| compound | symmetry | system | functional | remark | bulk modulus K [GPa] | lab value |
|---|---|---|---|---|---|---|
| PtIrAlAs | Pmn21 | - | MACE-MPA-0 (machine-learned potential) | - | 160 | - |
| KTe$_{2}$O$_{6}$ | No. 227 | - | MACE-MPA-0 (machine-learned potential) | - | 97 | - |
| Cu3Au-type Pt$_{3}$Sn | - | - | PET-MAD-S 1.6 (machine-learned potential) | - | 177 | - |
| ordered Si$_{0.5}$Sn$_{0.5}$ | No. 186 | - | DFT (PBEsol) | - | 62 | - |
| gamma-Sn$_{3}$N$_{4}$ | - | - | vdW-DF-cx | - | 152 | bulk modulus = 149 GPa (γ, spinel, equation of state) |
| ordered GaAs$_{0.5}$Sb$_{0.5}$ | No. 115 | same cell size and shape as In$_{2}$AsSb | vdW-DF-cx | - | 18 | - |
| CrN | I4/mmm | - | rVV10 | - | 240 | CrN (Pnma): bulk modulus = 262 GPa (powder, 295 K, synchrotron XRD in a diamond-anvil cell) |
| Li$_{2}$IrMoO$_{6}$ | No. 148 | - | PET-OMat-S (machine-learned potential) | - | 154 | - |
| ordered Sn$_{0.25}$Si$_{0.75}$O$_{2}$ | No. 5 | - | DFT (PBEsol) | - | 10 | - |
| cadmium thiogallate (CdGa$_{2}$S$_{4}$) | - | - | DFT (PBE) | - | 37 | - |
| W$_{8}$CoCuSi$_{2}$ | No. 89 | - | SevenNet-0 (machine-learned potential) | - | 297 | - |
| Cu3Sn | P63/mmc | - | MACE-MPA-0 (machine-learned potential) | - | 105 | Cu3Sn (Pmmn): bulk modulus = 113.8 GPa (ultrasonic pulse-echo) |
| Cu$_{4}$GeSiO$_{8}$ | No. 82 | - | SevenNet-0 (machine-learned potential) | doubtful: it relaxed to a cell whose proportions differ from the given one's by over 8% | 112 | - |
| CdHgZnTe$_{3}$ | No. 156 | - | r2SCAN meta-GGA | - | 43 | - |
| Co$_{6}$PtNi | No. 123 | - | SevenNet-0 (machine-learned potential) | - | 201 | - |
| MoP | No. 187 | - | PET-OMat-S (machine-learned potential) | - | 209 | bulk modulus = 213 GPa (WC-type hexagonal, powder, 300 K, high-pressure synchrotron XRD) |